Simulation summary

cubic CuAgTl2F6 [#225]; r²SCAN; mass per unit volume 7.58 g/cc; cohesive energy 3.41 eV/atom
B2 InLa; PBE; volume 31 Å³ per atom
M-TaYO4; r²SCAN; formation enthalpy -3.6 eV/atom; vs experimental value: formation enthalpy = -2067 kJ/mol (powder, 298 K, oxide melt solution calorimetry)
monoclinic ThS2I2 [#12]; HSE06; calculated band gap Eg 3.0 eV
BaFe2CmO5 [P4/mmm]; r2SCAN+U; calculated band gap Eg 0.9 eV
monoclinic WCoOF6 [#8]; PBE; formation enthalpy -2.2 eV/atom
hexagonal Hg3PtRb [#194]; r2SCAN+rVV10; formation enthalpy -0.2 eV/atom
SnSO4 [C2221]; PBE; volume 17 Å³ per atom; vs experimental value: SnSO4 (Pnma): volume = 13.87 Å³/atom (diffraction)
hexagonal Al3GaNb2Zr3 [#193]; PBEsol; formation enthalpy -0.4 eV/atom
rhombohedral GaPoI [#160]; r2SCAN+rVV10; mass per unit volume 6.17 g/cc; cohesive energy 2.68 eV/atom
rorisite (CaClF) [#129]; r²SCAN; formation enthalpy -3.5 eV/atom
cubic MgCs2Ge4 [#216]; r²SCAN; net magnetization 0.0 μ_B/atom
LuUO4 [R-3m]; r2SCAN+U; largest local moment 0.86 μ_B; Js 0.00 T; E(lowest non-FM order) − E(FM) -9 meV per magnetic atom
hexagonal SnPdZr [#186]; HSE06; calculated band gap Eg 0.0 eV
triclinic Fe2PbO4 [#1]; r2SCAN+U; largest local moment 3.69 μ_B; Js 0.00 T; E(lowest non-FM order) − E(FM) -300 meV per magnetic atom
K2Ca2CuO2(CO3)2 [Cmce]; r²SCAN; net magnetization 0.0 μ_B/atom
tetragonal Li8Sb2Se [#139]; HSE06; calculated band gap Eg 1.5 eV
monoclinic LiAsTeS [#11]; r2SCAN+D4; net magnetization 0.0 μ_B/atom
trigonal CeLi2P2 [#164]; HSE06; calculated band gap Eg 1.5 eV
C4S4Cl2 [P1]; rev-vdW-DF2; volume 20 Å³ per atom
trigonal LiK2As3Te3O18 [#143]; r2SCAN+rVV10; elastic shear modulus 32 GPa; elastic modulus (E) 82 GPa
rhombohedral Fe5NaO8 [#160]; r2SCAN+U; mass per unit volume 4.65 g/cc; energy relative to competing phases 36 meV atom⁻¹
tetragonal CoFeW4B4 [#128]; r²SCAN; formation enthalpy -0.4 eV/atom
triclinic Gd2K3Cs3Cl12 [#1]; r2SCAN+rVV10 (remark: the crystal is unstable); ΔE_hydrolysis (to HCl) 0.05 eV per H₂O